Calculated properties

In experiments on GaP (F-43m), the highest zone-centre phonon is 367 cm⁻¹ (zinc blende, Raman spectroscopy). Calculations on zinc blende GaP with GFN1-xTB (tight binding) (remark: without LO-TO splitting) yield a highest optical phonon frequency at Γ of 300 cm-1.
With SevenNet-l3i5 (machine-learned potential), we obtain for VCoB2 (I-4m2) a lowest zone-center optical phonon frequency (negative if imaginary) of 131.0 cm-1.
Calculations on ZrTa2N3 (I4/mmm) with DFT (PBEsol) yield a density of states within about 0.2 eV of the Fermi energy of 0.395 states/eV per atom.
With DFT (PBEsol), we obtain for GaAl2PAs2 (Cm) (-1.5% biaxial strain in the (001) plane) a volume of 21.6 Å³ per atom.
With DFT (PBE), we obtain for the manganese nickel phosphide Mn3Ni20P6 (No. 225) a formation energy of -0.39 eV atom⁻¹.
With DFT (LDA), we obtain for the yttrium scandium aluminum oxide Y2ScAlO6 (No. 187) a theoretical Eg (direct) of 3.071 eV.
With DFT (LDA), we obtain for h-BN (P63/mmc) (started as P63/mmc) (remark: doubtful: it includes the strain energy of another functional's geometry) an E − EWZ of 48.01 meV/atom.
Experiment gives unstrained Fe5B2P (Cr5B3 type, I4/mcm) a = 5.482, c = 10.332 Å (X-ray diffraction). With DFT (PBEsol), we obtain for Fe5B2P (No. 140) (+1.5% biaxial strain in the (001) plane) a lattice parameter a of 5.471 Å, a unit-cell parameter c of 10.04 Å, a mass density of 7.331 g/cm³, an average nearest-neighbor distance of 2.091 Å, a shortest center-to-vertex distance in the Fe coordination polyhedron of 2.129 Å and a longest Fe–neighbour distance in the first coordination sphere of 2.621 Å.
Calculations on the lithium lead titanium oxide Li2PbTiO4 (No. 119) with LDA+U yield a volume of 12.2 Å³ per atom.
Measurements on Ag (Fm-3m) find a C44 of 46.5 GPa (single crystal, 300 K), a Poisson's ratio of 0.38 (fcc), a longitudinal speed of sound of 3.65 km/s (isotropic), a transverse speed of sound of 1610 m/s (298 K) and a Debye temperature of 214 K (from elastic constants, from experimental elastic constants). Calculations on fcc Ag with rVV10 yield an elastic stiffness coefficient c44 of 40.62 GPa, an isotropic Poisson ratio (VRH) of 0.370, a longitudinal sound speed in the polycrystalline material of 3.606 km s⁻¹, a transverse acoustic velocity vT in polycrystalline form of 1.639 km s⁻¹ and a Debye temperature (elastic) of 209.3 K.
Calculations on the rhenium silver chloride ReAg2Cl6 (No. 148) with DFT (PBEsol) (remark: not the ground state; doubtful: it includes the strain energy of another functional's geometry) yield a formation energy of -0.59 eV atom⁻¹.
Calculations on ordered WS1.25Se0.75 (No. 6) (+1% biaxial strain in the (001) plane, other dimensions held) with PBE+D3(BJ) yield a harmonic mean of the directional hole effective masses of 0.678 m_e, an energy difference ΔE with respect to the unstrained lattice of 2.963 meV/atom and a ⟨σ∥⟩ (tension positive) of 2.677 GPa.
With PET-OMat-S (machine-learned potential), we obtain for the tantalum niobium nitride TaNb2N3 (No. 11) a volume of 11.0 Å³ per atom.
Calculations on BaMnGa4O8 (Imm2) with DFT (r2SCAN) yield a maximum site-projected spin moment of 4.590 Bohr magnetons.
When Fe0.5Ni0.5 (alloy, Fm-3m) at ambient pressure is measured, the ordered moment is 2.6 μB (for Fe, neutron diffraction and magnetometry). With DFT (PBE), we obtain for L10 NiFe (P4/mmm) (at 5 GPa) a density of states within about 0.2 eV of the Fermi energy of 0.632 states/eV per atom, an average electron speed at the Fermi level of 4.681 10⁵ m/s, a spin polarization ratio near the Fermi energy of -37.54 % and a maximum site-projected spin moment of 2.593 Bohr magnetons.
Calculations on the indium gallium yttrium nitride In2GaYN4 (No. 6) (-1% uniaxial strain along [001]) with HSE06@PBE yield a theoretical energy band gap of 1.68 eV.
Calculations on the indium gallium arsenide InGa5As6 (No. 156) (-3% uniaxial strain along [0001], other dimensions held) with PBE+D3(BJ) yield an energy difference ΔE with respect to the unstrained lattice of 9.638 meV/atom and a σ (uniaxial, tension positive) of -4.453 GPa.
Calculations on a 2D sheet of Ge2SiP3 (+3% biaxial strain in its plane) with DFT (PBE) yield an ionization potential (IP) of 5.64 eV.
Calculations on ZrMo2O8 (C2/c) (-3% biaxial strain in the (010) plane) with DFT (PBE) (remark: doubtful) yield an energy difference ΔE with respect to the unstrained lattice of 11.38 meV/atom.
With LDA (VWN), we obtain for the mercury chloride HgCl (No. 139) a theoretical Eg (direct) of 2.922 eV.
With DFT (PBEsol), we obtain for the titanium niobium oxide TiNbO4 (No. 115) (at 6 GPa) a volume of 9.7 Å³ per atom.
Calculations on the lutetium iron carbide Lu2FeC4 (No. 72) with DFT (PBE) yield a volume of 12.2 Å³ per atom.
Calculations on SrPd2As2 (P4/nmm) with optB88-vdW yield a density of states within about 0.2 eV of the Fermi energy of 0.523 states/eV per atom.
With HSEsol, we obtain for Ti2HfGeO8 (No. 8) a theoretical Eg (direct) of 4.060 eV.